DFT results

Crystal	Space group	Case	Theory	Remark	Result	measured
MgBaGe	Pnma	-	PBEsol	-	lowest optical phonon at the zone centre (negative if imaginary) 54.39 cm⁻¹	-
kotulskite (PdTe)	P63/mmc	+1.2% biaxial strain in the (10-10) plane	PET-MAD-S 1.6 (machine-learned potential)	without LO-TO splitting	highest zone-center phonon frequency 147 cm⁻¹	-
GaRhMg	P-62m	-	PET-MAD-S 1.6 (machine-learned potential)	-	formation energy -0.54 eV per atom	-
Si5C3	R3m	-	mBEEF	doubtful: it includes the strain energy of another functional's geometry	formation energy 0.22 eV per atom	-
GaIn3Sc3N7	R3m	(0001) biaxial strain, ε = +0.5%	PBEsol	-	energy relative to the unstrained cell 0.798 meV/atom; mean in-plane stress, positive in tension 2.205 GPa	-
Ti2Se	P6_3/mmc	-	HISS	-	volume 17.0 Å³ per atom	Ti2Se (Pnnm): volume 16.46 Å³/atom (diffraction)
GaNi4Ta	F-43m	-	HSE06	doubtful: it includes the strain energy of another functional's geometry	formation energy -0.16 eV per atom	-
AlB2P2As	I-4m2	(001) biaxial strain, ε = -1%	SCAN	-	energy relative to the unstrained cell 2.520 meV/atom; mean in-plane stress, positive in tension -2.660 GPa	-
GaSr2Ba	P4/mmm	-	MACE-MPA-0 (machine-learned potential)	-	formation energy -0.18 eV per atom	-
Al3Rh2Ru	P4/mmm	-	PET-OMAD-S (machine-learned potential)	-	elastic constant C44 112.9 GPa; Poisson's ratio (Hill average) 0.264; longitudinal speed of sound in a polycrystal 6.436 km/s; transverse speed of sound in a polycrystal 3.643 km/s; elastic Debye temperature 511.7 K	-
InGa5As6	P31m	+1.5% uniaxial strain along [11-20]	GFN1-xTB (tight binding)	-	lowest optical phonon at the zone centre (negative if imaginary) 40.79 cm⁻¹	-
SnTiO4	Cmmm	-	DD-RSH-CAM	-	computed band gap 4.42 eV	-
Au2Ni3Y	P6/mmm	-	MACE-MPA-0 (machine-learned potential)	-	shear modulus (Hill average) 59.93 GPa; Young's modulus (Hill average) 157.1 GPa; elastic constant C11 220.5 GPa; elastic constant C12 100.2 GPa; elastic constant C13 86.63 GPa; elastic constant C33 259.5 GPa	-
Sc2LaBr3At6	Cm	-	r²SCAN+D3(BJ)	-	lowest optical phonon at the zone centre (negative if imaginary) 20.22 cm⁻¹	-
MgHgS2	Pmc21	-	MACE-MPA-0 (machine-learned potential)	-	formation energy -0.77 eV per atom	-
InLiHf2	P4/mmm	-	PBEsol	-	formation energy 0.08 eV per atom	-